Computed values

[HSE06@PBE] rutile-type calcium bromide (P4_2/mnm, no. 136), at 2 GPa: calculated band gap = 5.93 eV
[PBE] WAl4 (I4/m, no. 87): lattice constant a = 6.568 Å, lattice constant c = 3.586 Å, density = 6.265 g/cm³, mean distance to the nearest neighbour = 2.667 Å, shortest distance from Al to its first shell of neighbours = 2.648 Å, longest distance from Al to its first shell of neighbours = 3.025 Å; vs experiment: WAl4 (Cm): density = 6.04 g/cm³ (X-ray)
[HSE06@PBE] hydrogen chloride (I4mm, no. 107), at 1 GPa: calculated band gap = 6.58 eV
[MEAM (force field)] Fe4CoNi (Amm2, no. 38) (remark: without LO-TO splitting): highest zone-center phonon frequency = 301 cm-1
[SCAN] TiTaGe2 (Pmm2, no. 25), +1% biaxial strain in the (100) plane: density of states within about 0.2 eV of the Fermi level = 0.411 states/eV per atom, mean Fermi velocity = 6.278 10⁵ m/s
[PBE] RbAgO (I4/mmm), -1% biaxial strain in the (001) plane: calculated smallest direct gap = 1.418 eV
[MACE-MPA-0+D3(BJ) (machine-learned potential)] Pb2SnTiO6 (P4/mmm, no. 123) (remark: without LO-TO splitting): highest zone-center phonon frequency = 728 cm-1
[PBEsol] BaCdAsF (P4/nmm, no. 129): calculated smallest direct gap = 1.033 eV
[PW91] Hf2GeSiO8 (P3m1, no. 156): calculated band gap = 3.71 eV
[PBEsol] NbWIr6 (P-6m2, no. 187), +2% uniaxial strain along [0001]: density of states within about 0.2 eV of the Fermi level = 0.471 states/eV per atom, energy relative to the unstrained cell = 10.56 meV/atom, uniaxial stress, positive in tension = 11.84 GPa
[PBEsol] wurtzite gallium arsenide (P6_3mc, no. 186), +3.6% uniaxial strain along [0001]: lattice constant a = 3.969 Å, lattice constant c = 6.811 Å, density = 5.169 g/cm³, mean distance to the nearest neighbour = 2.458 Å, shortest distance from As to its first shell of neighbours = 2.458 Å, longest distance from As to its first shell of neighbours = 2.517 Å; vs experiment: unstrained GaAs (F-43m): density = 5.3169 g/cm³ (single crystal, 298 K); unstrained GaAs (P63mc): a = 3.989, c = 6.564 Å (powder)
[PBEsol] tungsten trisulfide (P4/ncc, no. 130): formation energy = -0.35 eV/atom
[r²SCAN] Ca2ScTaO6 (I4/m, no. 87) (remark: doubtful): hole mass (harmonic mean over directions) = 0.835 m_e
[PBE] GST124, freestanding sheet: mean electron effective mass = 0.09 m_e
[GLLB-SC] Cd5HgS6 (Cm, no. 8): calculated smallest direct gap = 1.835 eV
[AM05] lanthanum vanadite (R-3c, no. 167), +4.5% shear strain between [11-20] and [1-100]: net magnetic moment = 0.40 μB/atom
[GLLB-SC] chalcopyrite-type zinc tin phosphide: hole mass (harmonic mean over directions) = 0.190 m_e
[MACE-MPA-0 (machine-learned potential)] Hf2TaTiO8 (P-4m2): volume = 10.9 Å³/atom
[PBEsol] aluminum sulfide (Cc, no. 9), -3% biaxial strain in the (001) plane: longest distance from S to its first shell of neighbours = 2.317 Å, strain normal to the (001) plane = 1.131 %
[PET-OMat-S (machine-learned potential)] CoPdNi2 (C2/m, no. 12), +2% uniaxial strain along [100], other dimensions held: energy relative to the unstrained cell = 4.616 meV/atom, uniaxial stress, positive in tension = 6.031 GPa
[PBEsol] MAB phase Mo2AlB2: elastic Debye temperature = 662.1 K
[PBEsol] hexagonal lanthanum oxide (remark: without LO-TO splitting): highest zone-center phonon frequency = 438 cm-1; vs experiment: highest zone-centre phonon = 408 cm⁻¹ (single crystal, Raman spectroscopy)
[HSE06] ZnGeSi2O7 (C2, no. 5): calculated band gap = 5.65 eV
[PBE] AuCdSi8 (Cmmm): volume = 18.5 Å³/atom